We ran LDA on tetragonal silver copper indium selenide (AgCuIn2Se4) (space group I-4, #82) (P = 4 GPa) and found that its average volume per atom is 24.1 Å³ per atom.

We ran PET-OMAD-S (machine-learned potential) on CdSn2Se2Te (space group P3m1) and found that its average volume per atom is 26.5 Å³ per atom.

When trigonal TiNb2Si2C5 (space group P3m1, #156) (at the lattice parameters of ZrNb2Si2C5) is calculated with r2SCAN+D3(BJ)-ATM, the D(E) averaged from about 0.2 eV below to about 0.2 eV above E_F is 0.368 states/eV per atom.

We ran PET-OMAD-S (machine-learned potential) on rhombohedral ordered W1.5Mo1.5Al (space group R32, #155) and found that its bulk elastic modulus is 237 GPa.

We ran HSE06 on monoclinic tin lead silicide (Sn2PbSi) (space group C2, #5) and found that its E_form is 0.19 eV per atom.

When monoclinic InAl3As3P (space group Pm, #6) is calculated with PBEsol, the E_form is -0.38 eV per atom.

When Ti4RhCu3 (space group P4mm) is calculated with rMS-RPBEl, the D(E) averaged from about 0.2 eV below to about 0.2 eV above E_F is 0.673 states/eV per atom.

We ran HSE12 on tetragonal Hf-Fe-Ni compound Hf4FeNi (space group P4/mmm, #123) and found that its minimum optical phonon frequency ω_min at the Γ point (imaginary modes negative) is 55.08 cm⁻¹.

We ran r2SCAN on monoclinic AuGeAs2 (space group C2/m, #12) (biaxially strained by +1.5% in the (010) plane) and found that its D(E) averaged from about 0.2 eV below to about 0.2 eV above E_F is 0.338 states/eV per atom, its Fermi-surface average of v_F is 9.093 10⁵ m/s, its strain-induced change in total energy is 3.792 meV per atom and its average in-plane stress (tensile positive) is 2.024 GPa.

When tetragonal calcium palladium phosphide (CaPd2P2) (space group P4/mmm, #123) is calculated with PET-OMat-S (machine-learned potential), the bulk elastic modulus is 100 GPa.

When tetragonal PbSi4C5 (space group I-4, #82) is calculated with PBEsol, the E_form is 0.12 eV per atom.

We ran r2SCAN on Bi2TlO4F (space group C2/m) and found that its volumetric mass density is 9.979 g cm⁻³, its ⟨d_NN⟩ is 2.309 angstrom, its cell length a is 10.82 angstrom, its length of lattice vector b is 3.492 angstrom, its unit-cell parameter c is 6.796 angstrom and its conventional unit-cell parameter β is 113.9 °.

When pyrochlore Sc2Si2O7 (space group Fd-3m) (-2% biaxial strain in the (111) plane) is calculated with HSE06, the calculated electronic band gap is 5.59 eV.

We ran r2SCAN on cubic MgTe (magnesium telluride) (space group F-43m, #216) (uniaxial strain ∥ [001]: +1%) and found that its average volume per atom is 33.9 Å³ per atom. Experimentally, unstrained MgTe (P63mc) has a volume of 33.00 Å³/atom (diffraction).

When SrCoCu2O4 (space group P4/mmm) is calculated with HSE06 (remark: doubtful: the cells may be in different spin or electronic states, so their differences needn't come from the stated change), the total magnetic moment per atom is 0.27 μB/atom.

We ran r2SCAN on Ge2Sn2Si3C (space group Amm2) (remark: doubtful: the cell and its end members may not have kept one structure) and found that its mixing energy relative to Ge2Si5C and Ge2Sn5C in the Amm2 structure is -3.029 meV per atom.

We ran PET-OMAD-S (machine-learned potential) on trigonal GaB2NP2 (space group P3m1, #156) and found that its E_form is -0.48 eV per atom.

When rhombohedral SnGeBi2Te5 (space group R3m, #160) (uniaxial strain ∥ [1-100]: +2.4%) is calculated with r2SCAN+rVV10, the mean transverse strain ε_trans is -0.739 %.

We ran r2SCAN on hexagonal ordered W0.2Mo0.8C (space group P-6m2, #187) and found that its average volume per atom is 10.4 Å³ per atom.

When tetragonal ordered In0.2Ga0.8Sb (space group I-4m2, #119) is calculated with PET-OMat-S+D3(BJ) (machine-learned potential), the average volume per atom is 30.0 Å³ per atom.

When rhombohedral Hf2SnS3Se3 (space group R3, #146) is calculated with LDA, the elastic constant C44 is 12.71 GPa and the ν (Hill average) is 0.270.

We ran PBEsol on K2Ca2PAs (space group P4mm) and found that its ε_s is 15.6.

We ran SCAN on tetragonal cesium silver bromide (Cs3Ag2Br) (space group P4/mmm, #123) (at the lattice parameters of Cs3Ag2I) and found that its calculated electronic band gap is 0.76 eV.

When tetragonal InAsO4 (indium arsenate) (space group I-4, #82) is calculated with HSE06, the E_form is -1.42 eV per atom. Experimentally, InAsO4 (phase not stated) has a formation enthalpy of -233.8 kcal/mol (298 K).